Simulation summary

Q: What does DFT-r2SCAN give for sodium strontium indium fluoride (NaSrInF₆) (space group P312, trigonal) (under 7.5 GPa pressure)?
A: The lattice constant a is 5.577 Å, the c-axis length is 4.721 Å, the ρ_calc is 4.433 g/cm3, the mean nearest-neighbour distance is 2.101 Å, the shortest bond length from Sr to its first coordination sphere is 2.352 Å and the longest Sr–neighbour distance in the first coordination sphere is 2.352 Å.

Task: estimate the r2SCAN+rVV10 result for HPbOI (space group C2/m).
Answer: lattice constant a 12.10 Å, lattice parameter b 4.190 Å, c-axis length 7.836 Å, ρ_calc 6.799 g/cm3, mean nearest-neighbour distance 1.838 Å and ∠(a, c) of the conventional cell 120.3 degrees
Experimentally, HPbOI (orthorhombic) has a density of 6.83 g/cm³ (293 K).

Q: What does DFT-r2SCAN give for Al₂NP (space group Pmc2₁, orthorhombic)?
A: The lattice constant a is 3.467 Å, the lattice parameter b is 6.040 Å, the c-axis length is 5.618 Å, the ρ_calc is 2.793 g/cm3 and the mean nearest-neighbour distance is 2.025 Å.

Q: What does DFT-r2SCAN give for scandium zinc oxide (Sc₂ZnO₄) (space group R3m, rhombohedral)?
A: The lattice constant a is 3.371 Å, the c-axis length is 26.07 Å, the ρ_calc is 4.257 g/cm3, the mean nearest-neighbour distance is 2.013 Å, the shortest bond length from O to its first coordination sphere is 1.946 Å and the longest O–neighbour distance in the first coordination sphere is 2.181 Å.

Q: What does DFT-r2SCAN give for the Ba-Mg-Zn-Al compound BaMgZnAl (space group F-43m, cubic) (under 1.5 GPa pressure)?
A: The lattice constant a is 7.380 Å, the ρ_calc is 4.197 g/cm3, the mean nearest-neighbour distance is 3.196 Å and the average Ba-site bond length (8 nearest neighbors) is 3.196 Å.

Task: estimate the DFT-PBEsol result for the Au-Sn-Bi compound Au₂SnBi₂ (space group P2₁/m, monoclinic).
Answer: lattice constant a 5.727 Å, lattice parameter b 4.317 Å, c-axis length 10.52 Å, ρ_calc 11.89 g/cm3, mean nearest-neighbour distance 2.799 Å and ∠(a, c) of the conventional cell 91.23 degrees

Q: What does DFT-HSE06 give for iron(III) tantalate (FeTaO₄) (space group I-4m2, tetragonal) (-1.2% (001) biaxial strain)?
A: The lattice constant a is 5.383 Å, the lattice parameter b is 5.384 Å, the c-axis length is 10.13 Å, the ρ_calc is 6.804 g/cm3, the mean nearest-neighbour distance is 1.961 Å and the shortest bond length from Ta to its first coordination sphere is 1.945 Å.

Task: estimate the DFT-r2SCAN result for chromium monogermanide (CrGe) (space group P2₁3, cubic).
Answer: lattice constant a 4.809 Å, ρ_calc 7.443 g/cm3, mean nearest-neighbour distance 2.467 Å, shortest bond length from Ge to its first coordination sphere 2.467 Å and longest Ge–neighbour distance in the first coordination sphere 2.980 Å
Measurements on it find a = 4.798 Å.